First-principles data

Formula  Space group  Case  Theory  Remark  Theoretical bandgap [eV]  expt.
LaYB6C6  R3m  under biaxial strain of +2% in the (0001) plane  PBEsol  -  0.0  -
Sn2CSi  P3m1  +2.4% strain along the [0001] axis, no transverse cell relaxation  PBE  -  0.0  -
strontium bismuth oxide (SrBi2O6)  P-31m  -  HSE06@PBE  -  2.8  optical gap 2.0 eV (diffuse reflectance)
ordered Sn0.25Ge0.5Si0.25  Cm  +3% [100] uniaxial strain  r2SCAN  -  0.0  -
ordered SnS0.5Se1.5  -  2D form  HSE06  -  1.5  -
B20 MnSi  P213  -  PW91  -  0.0  band gap 0 eV (a metal, no gap)
rocksalt indium nitride  Fm-3m  under biaxial strain of +1.5% in the (001) plane  LAK  -  0.3  unstrained InN (P63mc): band gap 0.7 eV (300 K, direct)
iridium palladium silicide (IrPdSi2)  Pmm2  -  WC  -  0.0  -
rubidium gold selenide (RbAuSe)  Cmcm  under biaxial strain of +1.6% in the (100) plane  GW (G0W0 from PBEsol)  -  2.9  -
barium lead tin oxide (BaPbSn2O6)  P4/mmm  +1% [001] uniaxial strain  GW (G0W0 from PBE)  -  2.3  -
molybdenum oxide (Mo3O)  P-31c  -  PBEsol  -  0.0  -
tungsten molybdenum silicide (WMo2Si6)  C222  -0.8% [010] uniaxial strain  PBEsol  -  0.0  -
Pb7S4Se3  R3m  -  PBE  -  0.4  -
TaMoSSe3  P3m1  under biaxial strain of -0.5% in the (0001) plane  r2SCAN+rVV10  -  0.0  -
ordered W0.5Mo0.5S2  -  2D form, under an in-plane biaxial strain of +2%  HSE06  -  2.0  -
wurtzite aluminum phosphide  -  at 4 GPa  B3PW91  -  3.3  AlP (F-43m) at ambient pressure: band gap 2.45 eV (300 K, indirect)
ordered WSe1.5S0.5  -  2D form  PBE  -  1.6  -
GaSbSTe2  -  2D form  HSE03  -  0.7  -
InGaSeTe  R3m  -  r2SCAN+D3(BJ)  -  0.7  -
dipotassium sodium hexafluoroaluminate  Fm-3m  under biaxial strain of -1.5% in the (111) plane  HSE06@PBE  -  9.5  -
C14 Laves phase TiFe2  P63/mmc  -0.8% biaxial strain in the (0001) plane  RPBE  doubtful  0.0  -
ordered Ge0.25Si0.75O2  C2/m  -  GLLB-SC  -  6.4  -
PbF4  -  sheet  LDA  -  2.9  -
barium iron sulfide (BaFe2S4)  P6_322  +2% [11-20] uniaxial strain  LDA  -  0.3  -
lithium niobium oxide (Li4NbO4)  I4/m  +3% strain along the [100] axis, no transverse cell relaxation  PBEsol  -  0.0  -
alpha-alane (AlH3)  -  under biaxial strain of -2.25% in the (10-10) plane  HSE06@PBE  -  3.9  unstrained AlH3 (R-3c): optical gap 3.72 eV (powder, UV-vis diffuse reflectance absorption edge)
Ge4SSe2Te  Pm  -  MS2  -  0.8  -
SnSSe  C2/m  +1% [010] uniaxial strain  PBE  -  0.6  SnSSe (alloy, P-3m1): band gap 1.59 eV (nanostructure, diffuse reflectance)
intermetallic Mo6PtAl  Pm-3  +3% strain along the [110] axis, no transverse cell relaxation  PBE  -  0.0  -
zincblende beryllium sulfide  -  -  PBEsol  -  2.9  band gap 5.5 eV
LiCa2LaTi4O12  I4/mmm  at 8 GPa  HSE06  -  3.5  -
Ga2BAs3  P3m1  +1% biaxial strain in the (0001) plane  r2SCAN  -  0.3  -